DFT results

Q: What does RPBE give for cubic elemental manganese (Mn) [Im$\bar{3}$m] (remark: not the ground state; doubtful: the cell isn't fully relaxed)?
A: The volume is 11.3 Å³ per atom.
When Mn (I-43m) is measured, the volume is 12.20 Å³/atom (diffraction).